Computed values

CoNiPt2 (Pmm2, #25) by EAM (force field) → arithmetic mean of the Voigt and Reuss shear moduli 60.98 GPa, E_VRH 167.7 GPa, maximum zone-centre phonon frequency ω_max of the modelled cell 245.1 cm-1, configurational energy relative to the ordered Pmmm structure containing 17% unlike pairs 0.157 meV atom⁻¹, Poisson's ratio (Hill) 0.375, vL (polycrystal) 4.295 km s⁻¹
L12 Ni3Fe (Pm-3m), +4.5% biaxial strain in the (111) plane by rMS-RPBEl → volume per atom 11.5 Å^3/atom; vs measured: unstrained Ni3Fe (Pm-3m): volume = 11.14 Å³/atom (diffraction)
Y3Co7Ni2 (R-3m, #166) by LDA (remark: doubtful: it includes the strain energy of another functional's geometry) → formation energy per atom -0.24 eV/atom
Pt8Li (I4/mmm, #139) by r2SCAN+SOC → formation energy per atom -0.18 eV/atom
Ni2MoS2Se4 (P3m1, #156), fixed V2MoS2Se4 cell by rVV10 → D(E) averaged from about 0.2 eV below to about 0.2 eV above EF 0.459 states/eV per atom
C4HClN2S2 (P21/c, #14), under 1 GPa by r2SCAN+D3(BJ) → lowest ω_opt(Γ) (< 0 if imaginary) 35.74 cm-1
AcRuCoO6 (P-31c, #163) by r²SCAN → D(E) averaged from about 0.4 eV below to about 0.4 eV above EF 0.321 states/eV per atom, spin polarisation of the electronic states near the Fermi level 92.51 %, highest spin magnetic moment among all atomic sites 1.668 μB, energy relative to the P312 ordering -0.321 meV atom⁻¹
ordered WTe0.25S1.75 (R3m, #160) by HSE06 → calculated band gap 1.61 eV
Sc6HfGeN (F-43m, #216) by HSE06 → D(E) averaged from about 0.2 eV below to about 0.2 eV above EF 0.742 states/eV per atom
Nb3VCr2Co2 (Cmcm, #63) by HSE12s (remark: doubtful: it includes the strain energy of another functional's geometry) → energy relative to the I4mm ordering -30.16 meV atom⁻¹
Cs2NaAsF6 (Fm-3m, #225) by N12-SX → calculated band gap 6.11 eV
CdZn2HgSe4 (I-4, #82) by HSE06 → volume per atom 26.0 Å^3/atom
Sc2AgMg (Cmcm, #63) by PET-OMat-S (machine-learned potential) → lowest ω_opt(Γ) (< 0 if imaginary) 47.91 cm-1
C8H28F6N2O4V2 (P-1, #2), under 0.5 GPa by r2SCAN+D3(BJ) → lowest ω_opt(Γ) (< 0 if imaginary) 47.40 cm-1
Sr3Sb2O8 (R-3m, #166), (0001) biaxial strain, ε = -2% by evGW@r2SCAN → calculated band gap 5.70 eV
Pt4FeZn3 (I4/mmm) by SevenNet-l3i5 (machine-learned potential) (remark: without LO-TO splitting) → highest Γ-point phonon frequency 234 cm-1